Calculated properties

Calculations on gamma′-Co₄N (+2% uniaxial strain along [001]) with AM05+SOC yield a density of states within about 0.2 eV of the Fermi level of 1.365 states/eV per atom, a largest spin moment on one atom of 1.899 μB and a largest orbital moment on one atom, in size of 0.148 μB. Experimentally, Co4N (Pm-3m) has an ordered moment of 1.48 μB (film, for Co, 300 K, XMCD).
Calculations on tetragonal FeRh₃Al₂ (P4/mmm, No. 123) with GGA-PBEsol yield a volume of 13.1 Å³ per atom.
With HSE06+D3(BJ), we obtain for monoclinic TiSn₃SSe₇ (Pm, No. 6) (-1.6% biaxial strain in the (001) plane) a density of states within about 0.4 eV of the Fermi level of 0.175 states/eV per atom.
With GGA-PBEsol, we obtain for rhombohedral Na₂SrBe₂F₈ (R3̄m, No. 166) a volume of 11.6 Å³ per atom.
With r2SCAN0, we obtain for MgHg3Se2Te2 (Cmm2) (remark: doubtful) an extinction coefficient at 589 nm of 0.507.
Calculations on ZnS (P63mc) (at 10 GPa) with PET-MAD-S 1.6+D3(BJ) (machine-learned potential) yield a volume of 17.4 Å³ per atom. In experiments on ZnS (16-layer polytype, P63mc) at ambient pressure, the volume is 19.78 Å³/atom (diffraction).
With PET-OMat-S (machine-learned potential), we obtain for tetragonal W₂PdPtNi₂ (P4mm, No. 99) a volume of 14.0 Å³ per atom.
With vdW-DF-C09, we obtain for trigonal TiPt₂S₃Se₃ (P3m1, No. 156) a formation energy of -0.71 eV per atom.
With GGA-PBEsol, we obtain for trigonal CaYAg₂Sn₂ (P3̄m1, No. 164) an elastic constant C33 of 61.54 GPa, an elastic constant C44 of 29.32 GPa, a Poisson's ratio (Hill average) of 0.248, a longitudinal speed of sound in a polycrystal of 3.842 km/s, a transverse speed of sound in a polycrystal of 2.225 km/s and an elastic Debye temperature of 256.3 K.
Calculations on tetragonal TaMnCo₂ (P4/mmm, No. 123) (spins up-up-down) with BLYP (remark: doubtful: it includes the strain energy of another functional's geometry) yield an energy relative to the parallel start of 53.84 meV per Mn atom.
With MACE-MPA-0 (machine-learned potential), we obtain for PuSn3 (Pm-3m) (remark: not the ground state) a formation energy of -0.42 eV per atom.
Calculations on Ag2InF5 (Cmcm) (-1% biaxial strain in the (010) plane) with HSE06 hybrid DFT yield a calculated band gap of 2.86 eV.
With GGA-PBEsol, we obtain for Hf2TaSi2Ge (Cmmm) a bulk modulus of 145 GPa.
With r2SCAN meta-GGA, we obtain for MoAs2 (Cmc21) (+2% biaxial strain in the (001) plane, other dimensions held) a mean distance to the nearest neighbour of 2.491 Å, a shortest distance from As to its first shell of neighbours of 2.427 Å and a longest distance from As to its first shell of neighbours of 2.672 Å.
With GAM, we obtain for Co3CuAl2 (P3m1) (at 4.5 GPa) a net magnetic moment of 0.79 μB per atom.
With r2SCAN meta-GGA, we obtain for Ba5Mn5O13 (P4/m) (on the lattice of Sr5Mn5O13) a density of states within about 0.4 eV of the Fermi level of 0.081 states/eV per atom, a spin polarisation near the Fermi level of 99.99 % and a largest spin moment on one atom of 3.240 μB.